Benchmark for C10H22Cl2CuN2 (C2)

Volume. Calculations give 8.36 Å³/atom with r2SCAN+rVV10. In the lab it is 8.95 Å³/atom (300 K, diffraction).